compound; space group; case; lab value; theory; remark; computed VBM–CBM gap [eV]
cubic strontium fluoride; -; -; -; GW (G0W0@PBEsol); -; 10.25
rhombohedral C2 In1 V1; R3m; -; -; PBE; -; 0.63
wurtzite indium(III) arsenide; -; -; InAs (wurtzite, P63mc): band gap = 0.44 eV (nanostructure, 300 K, polarized photocurrent spectroscopy); HSE06; -; 0.19
wurtzite indium(III) nitride; P63mc; -; band gap = 0.7 eV (300 K, direct); HSE06; -; 0.57
monoclinic ordered RuGe0.5Si0.5; P21; at a pressure of 1.5 GPa; RuGe0.5Si0.5 (alloy, P213) at ambient pressure: band gap = 0.2 eV (electrical transport); PBE0@PBE; doubtful: the k-points may have missed a band edge, or a crossing of bands; 0.91
tetragonal C2 In2 Mn3 Ru3; P4mm; -; -; PBE; -; 0.00
cubic indium germanate; -; -; In2Ge2O7 (C2/m): band gap = 4.43 eV; HSE06@PBE; -; 2.68
tetragonal Ga2 N1 P1; P-4m2; -; -; PBE; -; 0.42
fluorite cadmium(II) fluoride; Fm-3m; keeping the CaF2 lattice; unstrained CdF2 (cubic fluorite, Fm-3m): band gap = 8.0 eV; GW (G0W0@PBE); -; 5.50
antiperovskite Sc3InN; Pm-3m; -; -; PBE; -; 0.00
orthorhombic ordered PbZr0.5Ti0.5O3; Pmm2; (010) biaxial strain, ε = +0.5%; -; HSE06; doubtful: the step to a band edge, which was taken from another method's bands, may not hold here; 3.60
rhombohedral Cu1 In1 S1 Se1; R3m; -1% [11-20] uniaxial strain; unstrained Cu1 In1 S1 Se1 (alloy, I-42d): band gap = 1.2 eV; TPSS; -; 0.00
cubic hafnium disulphide; Pa-3; -; HfS2 (P-3m1): band gap = 1.7 eV; HSE06; -; 1.19
orthorhombic Ga2 In4 Lu1 Y1; Pmm2; (001) biaxial strain, ε = +2%; -; PBE; -; 0.00
PtS; P42/mmc; +2% biaxial strain in the (001) plane, other dimensions held; unstrained PtS (tetragonal, B17, P42/mmc): optical gap = 0.8 eV (polycrystal); HSE06@PBE; doubtful: the step to a band edge, which was taken from another method's bands, may not hold here; 1.56
rhombohedral ordered Ga1.5Al0.5O3; R3; -; Ga1.5Al0.5O3 (alloy, monoclinic beta, C2/m): band gap = 5.15 eV (film, XPS energy loss onset); PBE0@PBE; -; 5.39